Computed values

compound	space group	system	method	remark	result	measured
MgSc2Pd3	P4/mmm	at 10 GPa	GGA-PBEsol	doubtful	density of states within about 0.2 eV of the Fermi level 0.474 states/eV per atom	-
NbIn2	P4/mmm	-	HSE	-	density of states within about 0.2 eV of the Fermi level 0.279 states/eV per atom; mean Fermi velocity 7.516 10⁵ m/s; shear modulus (Hill average) 32.04 GPa; Young's modulus (Hill average) 87.12 GPa; elastic constant C11 211.8 GPa; elastic constant C12 33.91 GPa	-
PdAl	P213	-	AM05	-	density of states within about 0.2 eV of the Fermi level 0.266 states/eV per atom	-
magnesium mercury zinc selenide (Mg3Hg2ZnSe6)	P3m1	-	r²SCAN	-	hole mass (harmonic mean over directions) 0.238 m_e	-
Ag3NiAl4	P4/mmm	-	GGA-PBEsol	-	density of states within about 0.2 eV of the Fermi level 0.333 states/eV per atom; elastic constant C11 151.1 GPa; elastic constant C12 114.1 GPa; elastic constant C13 97.27 GPa; elastic constant C33 124.0 GPa; elastic constant C44 -7.21 GPa	-
tin carbide (SnC)	P42/mnm	uniaxially strained by +1% along [001], zero transverse strain	r²SCAN	doubtful	mean electronic relative permittivity 9.024; long-wavelength refractive index (mean over directions) 3.004	-
HgZnSTe	R3m	-	r²SCAN0	-	computed smallest direct gap 0.631 eV	-
L12 Fe3Pt	-	-1.2% equibiaxial strain in (110)	HSE	-	volume 13.8 Å³ per atom	unstrained Fe3Pt (Pm-3m): volume 14.49 Å³/atom (diffraction)
NiAs-type BaO	-	(10-10)-plane biaxial strain: +2%, cell clamped out of plane	HSE	-	computed band gap 3.75 eV	unstrained BaO (Fm-3m): band gap 4.2 eV (single crystal)
titanium indium boride (Ti3InB)	Pm-3m	-	r²SCAN+SOC	-	volume 16.1 Å³ per atom	-
titanium tantalum nitride (TiTa3N4)	P-6m2	-	GGA-PBEsol	-	resistivity at 300 K 36.6 μΩ cm	-
magnesium cadmium zinc selenide (Mg2CdZn2Se5)	R3m	(0001)-plane biaxial strain: +1.5%, cell clamped out of plane	GGA-PBEsol	-	lowest optical phonon at the zone centre (negative if imaginary) 31.62 cm⁻¹	-
InSbSeTe2	C2/m	ε_[010] = +2%, uniaxial	MACE-MPA-0+D3(BJ) (machine-learned potential)	-	lowest optical phonon at the zone centre (negative if imaginary) 36.27 cm⁻¹	-
intermetallic ScMnAu4	P4/mmm	-	DFT-LDA	-	net magnetic moment 0.63 μB per atom	-
NaICl6	R-3	-	PBEsol+SOC	-	volume 27.6 Å³ per atom	-
rubidium thallium indium bromide (Rb2TlInBr4)	P2/m	-	evGW@r²SCAN	-	computed smallest direct gap 5.078 eV	-
scandium hafnium tantalum oxide (ScHfTaO6)	P42nm	ε_[100] = +1.5%, uniaxial	GW (G0W0@r²SCAN)	-	computed band gap 5.17 eV	-
Na2InGaS4	I-4	-	optB88-vdW	-	volume 25.1 Å³ per atom	-
Ta2H	I41/amd	-	HSE	-	formation energy -0.16 eV per atom	Ta2H (phase not stated): formation enthalpy -32.6 kJ/mol (single crystal, 298 K)
hafnium tantalum niobium carbide (HfTa2Nb3C6)	P4/mmm	-	optPBE-vdW	-	density of states within about 0.4 eV of the Fermi level 0.350 states/eV per atom	-
hafnium zirconium oxide (HfZrO4)	I-4m2	at a pressure of 2.5 GPa	r²SCAN	-	computed smallest direct gap 4.878 eV	-
FeV	Pm-3m	-	HSE	doubtful	computed band gap 0.00 eV	-
Rb4SeTe	R-3m	-	GGA-PBEsol	-	computed band gap 1.78 eV	-
intermetallic TiAl3	Pmmm	-	HSE	doubtful	mean Fermi velocity 6.466 10⁵ m/s	-